DFT results

Task: estimate the PBEsol result for cinnabar HgTe (P = 3 GPa) (remark: without LO-TO splitting).
Answer: highest-frequency Γ mode without LO–TO splitting 166 cm^-1
Measurements on HgTe (zinc blende, F-43m) find a highest zone-centre phonon of 116 cm⁻¹ (film, 1.5 K, resonant Raman scattering).

Task: estimate the PBE result for Ba2HfO4 [I4/mmm] (remark: without LO-TO splitting).
Answer: highest-frequency Γ mode without LO–TO splitting 523 cm^-1

Task: estimate the PBE result for L10 VIr [P4/mmm] (remark: without LO-TO splitting).
Answer: highest-frequency Γ mode without LO–TO splitting 238 cm^-1

Q: What does LDA give for Al4P3As [Pmm2] (remark: without LO-TO splitting)?
A: The highest-frequency Γ mode without LO–TO splitting is 439 cm^-1.

Q: What does PBEsol give for NiAl2 [I4/mmm] (+4.5% shear strain between [001] and [100]) (remark: without LO-TO splitting)?
A: The highest-frequency Γ mode without LO–TO splitting is 452 cm^-1.

Task: estimate the MACE-MPA-0 (machine-learned potential) result for SnPbZr2O6 [P4/mmm] (remark: without LO-TO splitting).
Answer: highest-frequency Γ mode without LO–TO splitting 736 cm^-1

Q: What does PBE+D3(BJ) give for Janus SnSSe [P3m1] (-1.2% biaxial strain in the (0001) plane) (remark: without LO-TO splitting)?
A: The highest-frequency Γ mode without LO–TO splitting is 314 cm^-1.

Task: estimate the PBE result for GaAl2Sb2As [Imm2] (remark: without LO-TO splitting).
Answer: highest-frequency Γ mode without LO–TO splitting 334 cm^-1